First-principles data

According to DFT (r2SCAN), the V_{Co}× defect (site 2 of 2) in CsCo3O6 (C2/m, No. 12) (30-atom host supercell, chemical potentials taken from the elemental phases) has an energy of formation of 5.27 eV.
At the r2SCAN-L level, Nb3Rh (Pm-3n, No. 223) shows a near-Fermi-level density of states (DOS, window half-width ≈ 0.4 eV) of 0.904 states/eV per atom.
At the r2SCAN+D3(BJ) level, the (001) surface of alpha-AgVO3 (C2/c) (7.9 Å film) shows a computed smallest direct gap of 2.124 eV.
At the DFT (r2SCAN) level, Sb substituting for Se (site 2 of 2) in Cd2Hg3S3Se2 (Imm2) (1 in 6) shows a substitution energy of 1.97 eV.
At the DFT (LDA) level, Se substituting for B in AlB2-type TiB2 (P6/mmm) (1 in 16) (remark: doubtful: it includes the strain energy of another functional's geometry) shows a substitution energy of 6.28 eV.
According to rev-vdW-DF2, the Ti_{i}× defect in Ti3VC3 (Cmcm, No. 63) (28-atom supercell) (remark: doubtful: the average over energy may be far from the value at the Fermi level itself, and can even change the other way) has a near-Fermi-level density of states (DOS, window half-width ≈ 0.4 eV) of 0.473 states/eV per atom.
According to DFT (PBEsol), the (010) surface plane of AgSn2Se3 (Immm, No. 71) (5.7 Å thick layer) has an E_vac − EF of 4.70 eV.
According to HSE12s, a (110)-oriented film of TiNb (≈10 Å thick, Nb → Ga substitution at the outermost Nb sites) has a near-Fermi-level density of states (DOS, window half-width ≈ 0.2 eV) of 0.775 states/eV per atom.
At the HSE03 level, the (100) surface plane of Ag3PTe4 (Pmn21, No. 31) (17.3 Å thick layer) shows a conduction band minimum below the vacuum level of 3.67 eV.
According to hybrid DFT (HSE06), the (010) surface of Ag2PdO2 (Immm) (6.7 Å film) has an E_vac − EF of 5.15 eV.
According to PET-OMAD-S+D3(BJ) (machine-learned potential), a neutral H interstitial in KNa2Ag3P2 (R-3m) (32-atom cell, from the pure elements) has an energy of formation of 0.37 eV.
According to DFT (r2SCAN), the (001) surface plane of YNiGa2 (Cmcm, No. 63) (13.1 Å thick layer) has a near-Fermi-level density of states (DOS, window half-width ≈ 0.2 eV) of 0.645 states/eV per atom.
At the r2SCAN+SOC level, the Zn_{Be}× defect (site 3 of 5) in ordered BeZnS1.6Te0.4 (Cm, No. 8) (40-atom host supercell, chemical potentials taken from the elemental phases) (remark: doubtful: it includes the strain energy of another functional's geometry) shows an energy of formation of 0.27 eV.
At the DFT (PBEsol) level, a neutral Nb vacancy (site 1 of 2) in a sheet of SnTiNb2S8 (36-atom cell) (remark: doubtful) shows an E_vac − EF of 5.74 eV.
In the lab, undoped BaTiO3 (phase not stated) shows a band gap of 3.41 eV (polycrystal, thermal gap extrapolated to 0 K from high-temperature redox enthalpies, high-temperature equilibrium conductivity). At the HSE12 level, the Lu_{Ba} defect in orthorhombic perovskite BaTiO3 (25% Lu-doped) shows a computed widest band gap in the vicinity of the Fermi level of 3.932 eV and a computed electronic gap between occupied and empty levels of 0.000 eV.
According to rev-vdW-DF2, the (010) surface plane of HfNbTi2C4 (Cm, No. 8) (6.3 Å thick layer) has an E_vac − EF of 3.79 eV.
According to hybrid DFT (HSE06), Ca4Ag2ZnGa (R-3m, No. 166) has a computed bandgap energy of 0.00 eV.
According to hybrid DFT (HSE06), the Cu_{Fe} defect in Mn3FeB4 (Pm, No. 6) (substituted fraction x = 1/4) (remark: doubtful: it includes the strain energy of another functional's geometry) has a substitution energy of 1.62 eV.
According to DFT (r2SCAN), Ru substituting for W (next to 8 W) in FeW3 (Fm-3m) (1 in 24) has a lattice parameter a of 6.203 Å, an average distance from the dopant site to its 8 nearest neighbors of 2.683 Å and a per-atom volume change ΔV/V0 of -0.637 %.
According to HSE12, Co3NiO8 (R-3m, No. 166) (remark: doubtful: the run may have ended in a false, metastable or unconverged electronic or spin state) has a largest local magnetic moment (spin contribution) of 0.728 μ_B.
According to HSE12s, a sheet of LaBrI2 (Cmcm) (2 layers) has a conduction band minimum below the vacuum level of 3.53 eV.
At the DFT (r2SCAN) level, a neutral H interstitial in Ti2Fe3Sb2 (R3m) (28-atom cell) (remark: doubtful: the run may have ended in a false, metastable or unconverged electronic or spin state) shows a largest displacement of a host atom of 0.116 Å.
According to DFT (r2SCAN), the (11-20) surface plane of SrGaSi (P-6m2, No. 187) (22.9 Å thick layer) has a surface energy of 0.83 J/m^2.
Measurements on undoped SrSnO3 (Pnma) find a band gap of 4.1 eV. At the hybrid DFT (HSE06) level, Bi substituting for Sr in orthorhombic SrSnO3 (Pnma) (1 in 8) shows a computed widest band gap in the vicinity of the Fermi level of 3.092 eV and a computed electronic gap between occupied and empty levels of 0.000 eV.
At the optPBE-vdW level, the Ni_{Cu}× defect (next to 12 Cu and 1 Ni) in NiAg2Cu4 (I4mm, No. 107) (35-atom supercell) shows a near-Fermi-level density of states (DOS, window half-width ≈ 0.4 eV) of 0.476 states/eV per atom.
According to DFT (LDA), ordered Ta0.75Nb0.25S2 (R3m, No. 160) (remark: doubtful: it includes the strain energy of another functional's geometry) has a ΔE_mix vs. R3m TaS2 and R3m NbS2 of -0.367 meV atom⁻¹.
At the r2SCAN+D3(BJ) level, a 2D slab of HfV2SnS8 (Pm, No. 6) (1-layer) shows a cleavage energy of 0.37 J/m^2.
At the rev-vdW-DF2 level, Rh2Al3 (P-3m1) shows a computed bandgap energy of 0.00 eV.
At the hybrid DFT (HSE06) level, the (100) surface plane of CsTl2NbTe4 (I-42m, No. 121) (12.3 Å thick layer) shows an ionization potential (IP) of 5.51 eV.
At the PBEsol+DMFT level, NaMnCl3 (R-3, No. 148) shows a largest persistent d-electron local moment in the paramagnet of 4.865 μ_B and a largest instantaneous d-electron local moment of 4.878 μ_B.
At the hybrid DFT (HSE06) level, the Zr_{Hf} defect in HfTa2N (P4/nmm, No. 129) (substituted fraction x = 1/8) shows a substitution energy of -0.23 eV.
At the DFT (r2SCAN) level, the (100) surface plane of VNi3 (Pmmn, No. 59) (4.0 Å thick layer) shows a near-Fermi-level density of states (DOS, window half-width ≈ 0.2 eV) of 1.155 states/eV per atom.